formula & symmetry & system & measured & functional & result \\
\hline
tetragonal Pb4 Se1 Sn1 Te4 & I4/mmm & - & - & r2SCAN meta-GGA & calculated smallest direct gap 0.635 eV \\
TaNb6 & I4/mmm & - & - & r2SCAN meta-GGA & elastic constant C33 257.2 GPa; elastic constant C44 18.07 GPa; Poisson's ratio (Hill average) 0.418; longitudinal speed of sound in a polycrystal 4.757 km/s; transverse speed of sound in a polycrystal 1.785 km/s; elastic Debye temperature 230.0 K \\
cubic Au1 In1 Pd1 Zr1 & F-43m & - & - & rev-vdW-DF2 & calculated band gap 0.00 eV \\
PbHgZnSe3 & P3m1 & - & - & HSE06 hybrid DFT & calculated band gap 1.36 eV \\
rhombohedral Sb2O3 (antimony trioxide) & R-3c & - & Sb2O3 (valentinite): refractive index = 2.35 (at 589 nm, orthorhombic) & GGA-PBEsol & onset of strong absorption (10 per μm) 2.720 eV; reflectance at 589 nm 25.18 %; refractive index at 589 nm 3.015; extinction coefficient at 589 nm 0.000; refractive index at 193 nm 2.148; extinction coefficient at 193 nm 1.998 \\
thortveitite (Sc2Si2O7) & C2/m & at 10 GPa & Sc2Si2O7 (C2/m) at ambient pressure: volume = 11.47 Å³/atom (diffraction) & rigid-ion Morse (force field) & volume 11.1 Å³ per atom \\
monoclinic Br4 C6 O6 Ru2 & C2/m & at 8 gigapascals & - & r2SCAN+D3(BJ) & volume 15.1 Å³ per atom \\
tetragonal Al5 Co1 Ir4 & P4/mmm & - & - & MS2 & density of states within about 0.2 eV of the Fermi level 0.190 states/eV per atom; spin polarisation near the Fermi level 37.88 %; largest spin moment on one atom 0.782 μB \\
tetragonal Cr1 In1 Pt2 & P4/mmm & (001) plane strained biaxially by +2.4% & - & r2SCAN meta-GGA & strain normal to the (001) plane -2.928 % \\
C10H12P2O4 & P-1 & at 2 GPa & - & SOGGA11 & calculated smallest direct gap 3.704 eV \\
CO2 & R-3c & at 3 GPa & - & rVV10 & lowest optical phonon at the zone centre (negative if imaginary) 53.25 cm⁻¹ \\
full-Heusler MnCo2Al & - & (110) plane strained biaxially by -1.6% & unstrained MnCo2Al (Fm-3m): saturation moment per atom = 1 μB & GGA-PBEsol & net magnetic moment 1.00 μB per atom \\